Simulation summary

formula; space group; case; theory; remark; result; observed
N3 V1 W2; Amm2; neutral N monovacancy (v_N) (next to 4 V and 2 W), 30 atoms/cell; DFT (PBE); -; DOS near EF (about ±0.4 eV) 0.462 states/eV per atom; -
cubic scandium mononitride; -; neutral H in an interstitial position (H_i), 32 atoms/cell; DFT (PBEsol); -; DOS near EF (about ±0.4 eV) 0.068 states/eV per atom; -
PbSb2O6 (lead metaantimonate); P-31m; (11-20) surface plane, thickness t = 5.4 Å; HSE06@PBE; -; conduction band minimum below the vacuum level 4.11 eV; -
Cd1 Ga1 In1 O4; R3m; neutral In monovacancy (VIn), 28 atoms/cell; LAK; -; "net spin magnetic moment per cell 3 μB; maximum local spin moment 0.471 μB"; -
Mo1 Si6 W2; Immm; -; SevenNet-0 (machine-learned potential); -; E_form -0.47 eV per atom; -
Sb2Se2Te; R3m; sheet, 2 layers; PBE+D3(BJ); -; "average nearest-neighbor distance ⟨dNN⟩ 2.908 angstrom; z_max − z_min of the atomic positions 16.56 angstrom; average layer spacing d_avg 9.601 angstrom"; -
Ge2S3Se; -; Te substituting for S (site 2 of 3) in a sheet, 1 in 18; HSE06 hybrid DFT; -; "calculated widest band gap in the vicinity of the Fermi level 0.838 eV; calculated E_gap (HOMO-LUMO) 0.838 eV"; -
CdO; P42/mnm; -; DFT (PBEsol); -; volume 16.8 Å³ per atom; CdO (Fm-3m): volume 12.94 Å³/atom (diffraction)
rock-salt lithium chloride; Fm-3m; -; DFT (PBEsol); -; "a 5.064 angstrom; density 2.169 g/cm3; average nearest-neighbor distance ⟨dNN⟩ 2.532 angstrom; min. internuclear distance 2.532 angstrom"; a = 5.13 Å (rock-salt (B1), 298 K), density 2.07 g/cm³ (cubic, 298 K)
geikielite (magnesium metatitanate); -; (11-20) surface plane, thickness t = 10.2 Å; DFT (PBE); -; ionisation energy 6.82 eV; -
Cs2PtF6; Fm-3m; -; r²SCAN+SOC; -; volume 20.5 Å³ per atom; -
Ga2PAs; P3m1; -; DFT (PBEsol); -; "a 3.909 angstrom; unit cell dimension c 6.446 angstrom"; -
Al1 B2 Ga1 N4; P3m1; -; r²SCANh; -; "calculated widest band gap in the vicinity of the Fermi level 4.793 eV; calculated E_gap (HOMO-LUMO) 4.793 eV"; -
Ge2 N8 Si3 Sn1; C2; In substituting for Si (InSi) (site 1 of 2), 1/6 substitution; DFT-LDA; doubtful: it includes the strain energy of another functional's geometry; substitution energy 4.72 eV; -
GeSb2Se4; R3m; sheet, 1 layer; HSE06 hybrid DFT; doubtful; calculated minimum vertical band gap 0.623 eV; -
Ge1 Ir1 Rh1 Zn1; F-43m; -; DFT (PBE); -; "elastic stiffness coefficient c44 59.31 GPa; Poisson's ratio (Hill) 0.397; longitudinal wave velocity of the polycrystalline aggregate 4.497 km/s; vt (polycrystal) 1.857 km/s; Debye temperature from elastic wave velocities 259.2 K"; -
Ag3 Li4 Na1 S4; P-43m; -; HSEsol; -; calculated Eg 2.02 eV; -
C1 Hf1 Zr1; Pmn21; -; r2SCAN meta-GGA; doubtful: it includes the strain energy of another functional's geometry; E_form -0.71 eV per atom; -
C1 N2 Zr3(10-10) surface; P-3m1; thickness t = 8.5 Å; PET-OMAD-S (machine-learned potential); -; surface energy per unit area 3.03 J/m2; -
Cd2 Mg9 O12 Zn1; C2/m; -; DFT (PBE); -; "mean separation ⟨d⟩ between zinc and its 6 closest neighbors 2.234 angstrom; mean separation ⟨d⟩ between cadmium and its 6 closest neighbors 2.322 angstrom"; -
CuPt-ordered AlGaAs2(11-20) surface; -; thickness t = 4.0 Å; r2SCAN meta-GGA; -; ionisation energy 5.69 eV; -
O4 Si1 Sn1; C2; -; HSEsol; -; calculated Eg 4.35 eV; -
NbMoS4; Pmma; sheet, 2 layers; DFT-LDA; -; work function 6.34 eV; -
post-perovskite sodium magnesium fluoride; -; Ga substituting for Mg (GaMg), 16.7% Ga doping; DFT (PBEsol); -; "net spin magnetic moment per cell 0.926 μB; maximum local spin moment 0.351 μB"; -
monoclinic ZrO2; P21/c; -; DFT-LDA; doubtful: it includes the strain energy of another functional's geometry; E_form -3.93 eV per atom; formation enthalpy -261.5 kcal/mol (monoclinic, 298 K)
Cd4 S5 Te1 Zn2; C2; -; Stillinger-Weber (force field); -; "vt (polycrystal) 2.744 km/s; Debye temperature from elastic wave velocities 312.7 K"; -
Mg1 O2 Zn1(11-20) surface; P3m1; thickness t = 9.9 Å; DFT (PBE); -; "average nearest-neighbor distance ⟨dNN⟩ 1.948 angstrom; film thickness t from the outermost nuclear positions 8.322 angstrom; min. internuclear distance 1.885 angstrom"; -
Co3 Fe1 Ni3 Pt1; Pmm2; -; DFT-LDA; doubtful: it includes the strain energy of another functional's geometry; E_form -0.01 eV per atom; -
RhTe2 (rhodium ditelluride); Pnnm; (100) surface plane, thickness t = 10.8 Å; DFT (PBE); -; work function 4.59 eV; -
Ba2 F3 N3 Zr2; P-4m2; neutral F monovacancy (VF) (4-fold site), 30 atoms/cell; DFT (PBE); -; "average outward movement of the atoms coordinating the defect site -0.056 angstrom; largest displacement of a host atom 0.157 angstrom"; -
cubic lutetium dihydride; -; neutral H monovacancy (VH), 24 atoms/cell; DFT (PBE); -; DOS near EF (about ±0.4 eV) 0.237 states/eV per atom; -
Ba2AgSi3; Fddd; Ga substituting for Si (site 2 of 2), 1 in 12; DFT (PBE); -; substitution energy 0.21 eV; -